First-principles data

Calculations on ZnHgSe2 (R3m) with r²SCAN+rVV10 yield a mass density of 6.89 g/cc, a decomposition energy (negative if stable) of 43 meV atom⁻¹ and an energy of cohesion of 2.46 eV/atom. With r²SCAN+U, we obtain for V2GdK2RbO8 (P-3m1) a mean atomic volume of 16.9 Å^3/atom. As measured, V2GdK2RbO8 (P-3m1) has a volume of 17.03 Å³/atom (diffraction). Calculations on Ga2GeO5 (Cmcm) with HSE06 yield a computed band gap Eg of 4.57 eV. Calculations on the (103) InCu2BSe4 surface (I-42m) with r2SCAN yield a surface energy σ of 0.42 J/m2. With r2SCAN, we obtain for Hf2ReCu (Fm-3m) a mass density of 14.68 g/cc, a decomposition energy (negative if stable) of 10 meV atom⁻¹, an energy of cohesion of 6.34 eV/atom and a DOS(EF) of 0.59 per eV per atom. With r2SCAN, we obtain for Ag6MgLi3 (P4mm) a modulus of rigidity of 15 GPa and an elastic modulus of 42 GPa. With r²SCAN, against HSE06's band edges, we obtain for the H interstitial (H_i) in WO3 (P21/c) an E_f(H_i⁺) at the VBM referenced to H2(g) of -2.52 eV. Calculations on Cu2InAlTe4 (I-4) with HSE06 yield a computed band gap Eg of 1.56 eV. Calculations on the (131) SnLa2Sb surface (Cmcm) with PBEsol yield a surface energy σ of 0.82 J/m2. With r²SCAN+rVV10, we obtain for PbAg2O2 (C2/c) a formation enthalpy of -0.65 eV/atom. Calculations on Ga2SrTe4 (Cccm) (start: r²SCAN) with G0W0@r²SCAN yield a minimum direct gap from r²SCAN-based G₀W₀ of 1.67 eV and an Eg,dir − Eg (G0W0 on r2SCAN) of 0.14 eV. Experiment gives Ga2SrTe4 (I4/mcm) a band gap of 0.93 eV (powder, 295 K, diffuse reflectance). With r²SCAN+rVV10, we obtain for Ga31CuSb8As24 (R3m) a mass density of 5.44 g/cc, a decomposition energy (negative if stable) of 47 meV atom⁻¹, an energy of cohesion of 3.36 eV/atom and a DOS(EF) of 0.13 per eV per atom. With r2SCAN, we obtain for Cr2Ti2C3 (C2/m) a net magnetization of 0.00 Bohr magnetons per atom. With r2SCAN, we obtain for Bi2O2Se (I4/mmm) an electron DOS mass of 0.21 m_0, a m*_DOS,h of 3.67 m_0, a smallest splitting between the lowest and next conduction bands near the conduction band minimum of 3.59 eV, an electron effective mass in the lightest direction of 0.15 m_0, a largest principal value of the conduction-band effective mass tensor of 0.42 m_0 and an absolute CBM offset between spin channels of 0.00 eV. Experiment gives it an electron mass of 0.14 m_e (body-centred tetragonal, single crystal, in the basal plane, 10 K, ARPES). Calculations on Pd6KSe2 (P4/mmm) with r2SCAN yield a modulus of rigidity of 22 GPa and an elastic modulus of 60 GPa. Calculations on the (110) GaNbGe surface (Fdd2) with r2SCAN yield a workfunction of 4.42 eV. Calculations on PdSrF4 (I4/mcm) with r²SCAN+rVV10 yield a computed band gap Eg of 1.68 eV. Calculations on the (201) Ga2Ca3Ge3 surface (Pnma) with r2SCAN yield a workfunction of 2.99 eV. With the study of a defect (r²SCAN, against HSE06's band edges), we obtain for a Si-on-Mg antisite (Si_Mg) in chalcopyrite MgSiAs2 an E_form (mid-gap Fermi level, growth conditions favoring the defect) of 1.54 eV. With r2SCAN, we obtain for the (10-12) Ga4Ti5 surface (P63/mcm) a surface energy σ of 1.78 J/m2. With HSE06, we obtain for AlZnSbTe (Pmn21) a computed band gap Eg of 2.18 eV. With r2SCAN, we obtain for the He interstitial (He_i) in Zr5YN4 (C2/m) a He–host binding energy for a single guest atom of -2.44 eV, a relaxation volume of one He interstitial of 4.5 Å3 and a change in total cell magnetisation on addition of one helium atom of 0.00 μ_B. With r2SCAN, we obtain for the (210) surface of TaNb6Ga (Pm-3) a surface energy σ of 2.41 J/m2. Calculations on Ga2CuAsSe2 (I-4m2) with the study of doping limits (r²SCAN+rVV10, against HSE06's band edges) yield a depth of the n-type pinning level below the bottom of the conduction band of 0.13 eV and an E_pin(p-type) − E_VBM of -0.15 eV.